First-principles data

Experiment gives GaAs (F-43m) a volume of 22.59 Å³/atom (diffraction). DFT-PBE gives zinc-blende GaAs [F-43m] an average volume per atom of 23.7 Å^3/atom.
AM05 predicts that tetragonal Al1 Ga2 P3 [I-4m2, #119] has an average volume per atom of 20.6 Å^3/atom.
PET-OMat-S (machine-learned potential) gives tetragonal Al3 P2 Sb1 [I-4m2, #119] an average volume per atom of 23.7 Å^3/atom.
Experimentally, GeO2 (P3121) has a volume of 13.53 Å³/atom (diffraction). PET-OMAD-S (machine-learned potential) gives hexagonal GeO2 an average volume per atom of 13.6 Å^3/atom.
PET-OMat-S+D3(BJ) (machine-learned potential) predicts that monoclinic Bi2 S3 Sb2 Te3 [Cm, #8] has an average volume per atom of 28.6 Å^3/atom.
When S3 Ti1 (P21/m) is measured, the volume is 18.12 Å³/atom (293 K, diffraction). PBE+D3(BJ) predicts that monoclinic S3 Ti1 [P21/m, #11] has an average volume per atom of 17.8 Å^3/atom.
PBE+D3(BJ) predicts that monoclinic Hf1 S3 Se1 Zr1 [Pm, #6] has an average volume per atom of 22.4 Å^3/atom.
DFT-PBEsol gives hexagonal Co3 La1 Ni1 Zn1 [P-6m2, #187] an average volume per atom of 14.3 Å^3/atom.
DFT-PBE gives Co2NiSi6 [Immm] an average volume per atom of 12.9 Å^3/atom.
DFT-PBE predicts that monoclinic H4 Hf1 Zr1 [C2/m, #12] has an average volume per atom of 8.9 Å^3/atom.
DFT-PBEsol predicts that tetragonal Al2 Ni1 Ru1 [P4/mmm, #123] has an average volume per atom of 12.5 Å^3/atom.
MACE-MPA-0 (machine-learned potential) gives trigonal Co1 Cu1 [P-3m1, #164] an average volume per atom of 11.4 Å^3/atom.
DFT-PBE gives cubic Hf1 Ru2 Zr1 [Fm-3m, #225] an average volume per atom of 17.2 Å^3/atom.
SevenNet-0 (machine-learned potential) gives orthorhombic Ag2 Cd1 Sc3 Sn3 [Amm2, #38] an average volume per atom of 22.4 Å^3/atom.
In the lab, Sb2 Se2 Te1 (R3m) shows a volume of 28.79 Å³/atom (diffraction). MACE-MPA-0+D3(BJ) (machine-learned potential) predicts that rhombohedral Sb2 Se2 Te1 [R3m, #160] has an average volume per atom of 27.9 Å^3/atom.
DFT-PBEsol predicts that orthorhombic Ga1 In1 Sb2 [Pmn21, #31] has an average volume per atom of 31.4 Å^3/atom.
MACE-MPA-0 (machine-learned potential) predicts that tetragonal Ba1 Ca1 Hf1 O6 Zr1 [I-4, #82] has an average volume per atom of 14.2 Å^3/atom.
DFT-PBE predicts that rhombohedral S1 Se1 Zn2 [R3m, #160] has an average volume per atom of 21.9 Å^3/atom.
When Al1 Li1 O2 (P41212) is measured, the volume is 10.43 Å³/atom (345 K, diffraction). SevenNet-0 (machine-learned potential) predicts that tetragonal Al1 Li1 O2 [P41212, #92] has an average volume per atom of 10.8 Å^3/atom.
DFT-PBEsol gives cubic Al3 Mn1 Ni4 [Im-3m, #229] (remark: not the ground state) an average volume per atom of 11.7 Å^3/atom.
When In1 Na1 Te2 (I4/mcm) is measured, the volume is 31.53 Å³/atom (diffraction). DFT-r2SCAN predicts that tetragonal In1 Na1 Te2 [I4/mcm, #140] has an average volume per atom of 31.7 Å^3/atom.
As measured, W (Im-3m) has a volume of 15.85 Å³/atom (298 K, diffraction). DFT-r2SCAN predicts that cubic W [Im-3m, #229] has an average volume per atom of 15.7 Å^3/atom.
CHGNet 0.3.0 (machine-learned potential) gives trigonal N1 Ta2 [P-31m, #162] an average volume per atom of 13.5 Å^3/atom.
MACE-MPA-0 (machine-learned potential) gives monoclinic Co1 Ge1 Ru1 Si1 [P21, #4] an average volume per atom of 12.9 Å^3/atom.
r2SCAN+D3(BJ) predicts that triclinic Hf2 Pt1 S8 Zr1 [P-1, #2] has an average volume per atom of 21.6 Å^3/atom.
rigid-ion Morse (force field) predicts that monoclinic O6 Si2 Sn1 [C2, #5] has an average volume per atom of 14.8 Å^3/atom.
DFT-PBEsol gives orthorhombic Ga2 In2 P3 Sb1 [Fmm2, #42] an average volume per atom of 24.6 Å^3/atom.
Experimentally, Ir (Fm-3m) has a volume of 14.15 Å³/atom (diffraction). DFT (LDA) gives fcc Ir an average volume per atom of 13.8 Å^3/atom.
DFT-PBE gives Zn3STe2 [I-4m2] an average volume per atom of 26.0 Å^3/atom.
rigid-ion Morse (force field) gives orthorhombic Ge3 O8 Ti1 [Immm, #71] an average volume per atom of 9.7 Å^3/atom.
In experiments on Ca1 Ga1 Ge1 H1 (P3m1), the volume is 17.90 Å³/atom (diffraction). PET-OMat-S (machine-learned potential) predicts that trigonal Ca1 Ga1 Ge1 H1 [P3m1, #156] has an average volume per atom of 17.8 Å^3/atom.
DFT-PBEsol predicts that cubic Ge4 Si3 Sn1 [P-43m, #215] has an average volume per atom of 22.9 Å^3/atom.